Q: What does PBEsol0 give for antifluorite Rb₂Se [Fm3̄m, cubic]?
A: The calculated smallest direct gap is 3.571 eV.

Q: What does HSE06@PBE give for zinc-blende ZnS [F-43m] (+1% uniaxial strain along [111])?
A: The calculated smallest direct gap is 3.345 eV.
As measured, unstrained ZnS (sphalerite, F-43m) has a band gap of 3.54 eV (298 K).

Task: estimate the HSE06 result for LuTlSe₂ (lutetium thallium selenide) [R3̄m, rhombohedral].
Answer: calculated smallest direct gap 2.517 eV

Task: estimate the BLYP+D3 result for CsO (cesium oxide) [Immm, orthorhombic] (+2.4% equibiaxial strain in (001)).
Answer: calculated smallest direct gap 1.816 eV

Task: estimate the HSE06@PBE result for β-HGaO₂ [Pmn2₁, orthorhombic].
Answer: calculated smallest direct gap 5.095 eV
As measured, HGaO2 (α, Pnma) has an optical gap of 5.27 eV (direct allowed transition, sol-gel dip-coated film on quartz, UV-VIS absorption).

Task: estimate the PBE result for CdPbSe₂ (cadmium lead selenide) [P4̄m2, tetragonal].
Answer: calculated smallest direct gap 1.149 eV

Task: estimate the PBE0@PBE result for alpha-GeTe (+1% equibiaxial strain in (112̄0)).
Answer: calculated smallest direct gap 1.296 eV

Q: What does PBEsol give for Föppl-structure LiO (-3% equibiaxial strain in (112̄0))?
A: The calculated smallest direct gap is 2.249 eV.
Experiment gives unstrained LiO (P63/mmc) an optical gap of 3.0 eV (powder, 295 K, UV/Vis diffuse reflectance).

Task: estimate the GW (G₀W₀@PBE) result for cubic BAs [F-43m] (+3.6% uniaxial strain along [111], other dimensions held).
Answer: calculated smallest direct gap 3.440 eV
As measured, unstrained BAs (zinc blende, F-43m) has a smallest direct gap of 4.12 eV (300 K, spectroscopic ellipsometry).

Q: What does HSEsol give for FeSi-type OsSi [P213]?
A: The calculated smallest direct gap is 1.191 eV.
As measured, OsSi (P213) has a band gap of 0.34 eV (direct).

Task: estimate the HSE06@PBE result for CsCl-type CsI [Pm-3m].
Answer: calculated smallest direct gap 4.781 eV
In experiments on CsI (Pm-3m), the band gap is 6.2 eV.

Task: estimate the PBE0@PBE result for Cs₂AgYCl₆ (cesium silver yttrium chloride) [Fm3̄m, cubic] (at the lattice parameters of Cs₂AgSbCl₆).
Answer: calculated smallest direct gap 6.784 eV

Q: What does PBEsol give for rhombohedral AlF₃ (+3% equibiaxial strain in (0001))?
A: The calculated smallest direct gap is 7.554 eV.
In experiments on unstrained AlF3 (R-3c), the band gap is 11.0 eV (approximate value).

Q: What does r²SCAN+D4 give for InAlSb₂ (indium aluminum antimonide) [P4̄m2, tetragonal] (-2.25% equibiaxial strain in (001))?
A: The calculated smallest direct gap is 1.071 eV.

Q: What does r2SCAN give for C [Fd-3m]?
A: The calculated smallest direct gap is 5.848 eV.
In the lab, it shows a smallest direct gap of 7.12 eV (diamond, single crystal, 133 K, reflectance).

Task: estimate the PBEsol result for InAlPAs [P3m1, trigonal] (+1.5% biaxial strain in (0001), no Poisson relaxation).
Answer: calculated smallest direct gap 1.011 eV

Task: estimate the LDA result for Cd₂MgS₃ (cadmium magnesium sulfide) [Imm2, orthorhombic].
Answer: calculated smallest direct gap 1.503 eV

Task: estimate the GW (G₀W₀@PBE) result for cubic KTaO₃ (external pressure of 4 GPa).
Answer: calculated smallest direct gap 4.020 eV
In the lab, KTaO3 (Pm-3m) at ambient pressure shows a smallest direct gap of 4.15 eV (295 K, spectroscopic ellipsometry).

Q: What does HSE06 give for CuMgAs [P4/nmm] (on the lattice of NaMgAs)?
A: The calculated smallest direct gap is 0.230 eV.

Task: estimate the PBE0@PBE result for cristobalite-type BAsO4 [I-4] (at 9 GPa).
Answer: calculated smallest direct gap 7.957 eV

Q: What does TASK give for hexagonal Na₃Sb [P6₃/mmc, hexagonal]?
A: The calculated smallest direct gap is 2.199 eV.
Measurements on Na3Sb (P63/mmc) find a band gap of 1.1 eV (hexagonal, Na3As type, n-type).

Q: What does GW (G₀W₀@PBE) give for marcasite FeS2 [Pnnm]?
A: The calculated smallest direct gap is 1.123 eV.

Q: What does r2SCAN give for rhombohedral perovskite LaAlO₃ (external pressure of 9 GPa)?
A: The calculated smallest direct gap is 4.360 eV.
In the lab, LaAlO3 (perovskite, R-3c) at ambient pressure shows a band gap of 5.6 eV.

Q: What does RPBE give for niningerite (MgS) (uniaxial strain ε = +1% along [001])?
A: The calculated smallest direct gap is 3.842 eV.

Q: What does PBEsol give for HgAl2S4 [Fd-3m]?
A: The calculated smallest direct gap is 1.316 eV.

Task: estimate the HSE06 result for Cu3VSe4 [P-43m].
Answer: calculated smallest direct gap 2.144 eV

Q: What does PBEsol give for layered LiCoO₂?
A: The calculated smallest direct gap is 1.014 eV.

Task: estimate the PBE result for cubic CdTe (uniaxial strain ε = -2% along [111]).
Answer: calculated smallest direct gap 0.687 eV
Experiment gives unstrained CdTe (sphalerite, F-43m) a band gap of 1.5 eV (at Γ).

Task: estimate the PBEsol result for c-BN (external pressure of 4 GPa).
Answer: calculated smallest direct gap 8.848 eV
In the lab, BN (hexagonal (layered), P63/mmc) shows a smallest direct gap of 6.42 eV (film, 300 K, photocurrent excitation spectroscopy).

Task: estimate the LDA result for xenotime-type LuAsO₄ (at the lattice parameters of LuVO₄).
Answer: calculated smallest direct gap 3.888 eV

Task: estimate the HSE06 result for Al₂AsSb [P4̄m2, tetragonal] (uniaxial strain ε = -2.4% along [001]).
Answer: calculated smallest direct gap 1.377 eV

Q: What does HSE06@PBE give for intermetallic CsAu [Pm3̄m, cubic] (+2.4% biaxial strain in (110), no Poisson relaxation)?
A: The calculated smallest direct gap is 1.613 eV.